{"formula": "Ti2AlN", "sg": "R-3m", "xc": "DFT-r2SCAN", "volume [Å³/atom]": 13.2}
{"formula": "M-YTaO4", "sg": "C2/c", "experimental value": "YTaO4 (P2/c): volume 12.21 Å³/atom (diffraction)", "xc": "DFT-PBEsol", "volume [Å³/atom]": 12.1}
{"formula": "orthorhombic copper indium disulfide", "sg": "Pmn21, no. 31", "experimental value": "CuInS2 (I-42d): volume 21.04 Å³/atom (diffraction)", "xc": "DFT-r2SCAN", "volume [Å³/atom]": 21.3}
{"formula": "Y2Cl2I3Br", "sg": "P1", "xc": "rVV10", "volume [Å³/atom]": 38.1}
{"formula": "monoclinic CsRb2NbSe3Te", "sg": "Cm, no. 8", "xc": "HISS", "volume [Å³/atom]": 40.2}
{"formula": "NaIO3", "sg": "P63", "experimental value": "NaIO3 (Pna21): volume 14.94 Å³/atom (diffraction)", "xc": "DFT-r2SCAN", "volume [Å³/atom]": 16.6}
{"formula": "trigonal In2Al4P3As3", "sg": "P3m1, no. 156", "case": "under biaxial strain of +2% in the (0001) plane", "xc": "PET-OMAD-S (machine-learned potential)", "volume [Å³/atom]": 23.9}
{"formula": "orthorhombic Ca2Rh2Zn", "sg": "Immm, no. 71", "xc": "PET-OMAD-S (machine-learned potential)", "volume [Å³/atom]": 19.7}
{"formula": "monoclinic ScSb2Se2S2Br", "sg": "C2/m, no. 12", "xc": "SevenNet-0+D3(BJ) (machine-learned potential)", "volume [Å³/atom]": 23.6}
{"formula": "Cu2GaAlSe2S2", "sg": "P1", "xc": "DFT-PBEsol", "volume [Å³/atom]": 19.7}
{"formula": "rhombohedral Sc2SnSb", "sg": "R-3m, no. 166", "xc": "mBEEF", "volume [Å³/atom]": 25.1}
{"formula": "trigonal ZrTa3Al2C2", "sg": "P3m1, no. 156", "xc": "DFT-r2SCAN", "volume [Å³/atom]": 14.9}
{"formula": "hexagonal ordered Si0.5Sn0.5", "sg": "P63mc, no. 186", "xc": "DFT-r2SCAN", "volume [Å³/atom]": 27.2}
{"formula": "orthorhombic AgSbSe", "sg": "Pnma, no. 62", "xc": "SOGGA", "volume [Å³/atom]": 28.0}
{"formula": "tetragonal Ag2InGaTe4", "sg": "I-4, no. 82", "xc": "PBEsol+D3(BJ)", "volume [Å³/atom]": 30.1}
{"formula": "MgSnZn2Te4", "sg": "I-4", "xc": "BEEF-vdW", "volume [Å³/atom]": 35.4}
{"formula": "TiSi2C3", "sg": "P3m1", "case": "+0.5% biaxial strain in the (10-10) plane", "xc": "rSCAN", "volume [Å³/atom]": 11.3}
{"formula": "tetragonal aurous chloride", "sg": "I41/amd, no. 141", "xc": "PET-OMAD-S (machine-learned potential)", "volume [Å³/atom]": 24.7}
{"formula": "orthorhombic Fr2CuAgTiS4", "sg": "C222, no. 21", "case": "uniaxial strain ε = -2% along [010]", "xc": "DFT-r2SCAN", "volume [Å³/atom]": 27.2}
{"formula": "wurtzite magnesium telluride", "case": "under biaxial strain of +1.5% in the (0001) plane", "experimental value": "unstrained MgTe (P63mc): volume 33.00 Å³/atom (diffraction)", "xc": "DFT-HSE06", "volume [Å³/atom]": 34.3}
{"formula": "hexagonal SrPt3Ga2", "sg": "P6/mmm, no. 191", "xc": "DFT-r2SCAN", "volume [Å³/atom]": 18.4}
{"formula": "Ge2Zn3O5", "sg": "Cm", "xc": "DFT-PBEsol", "remark": "doubtful: two programs disagree under PBEsol", "volume [Å³/atom]": 13.2}
{"formula": "triclinic NiNbVO6", "sg": "P1, no. 1", "xc": "BEEF-vdW", "volume [Å³/atom]": 12.1}
{"formula": "monoclinic SnSiGe5C", "sg": "Cm, no. 8", "xc": "r2SCAN+SOC", "volume [Å³/atom]": 20.5}
{"formula": "orthorhombic In5As3SO2", "sg": "Pmm2, no. 25", "xc": "N12", "volume [Å³/atom]": 26.1}
{"formula": "tetragonal Ti4Pt4GeSi3", "sg": "I-42m, no. 121", "xc": "PET-OMAD-S (machine-learned potential)", "volume [Å³/atom]": 16.8}
{"formula": "rhombohedral Co2NiSn2", "sg": "R3m, no. 160", "xc": "optPBE-vdW", "volume [Å³/atom]": 15.1}
{"formula": "AgHg2BSe2S2", "sg": "Pmn21", "xc": "PET-MAD-S 1.6 (machine-learned potential)", "volume [Å³/atom]": 22.4}
{"formula": "SnGe3C8", "sg": "P3m1", "xc": "PET-MAD-S 1.6 (machine-learned potential)", "volume [Å³/atom]": 10.5}
{"formula": "tetragonal Au3AgNi2", "sg": "P4/mmm, no. 123", "xc": "DFT-r2SCAN", "volume [Å³/atom]": 15.1}
{"formula": "orthorhombic LaLu3O6", "sg": "Pmn21, no. 31", "case": "under biaxial strain of +2% in the (100) plane", "xc": "DFT-PBEsol", "volume [Å³/atom]": 13.1}
{"formula": "NaRuO3", "sg": "P21/m", "xc": "DFT-PBEsol", "volume [Å³/atom]": 11.9}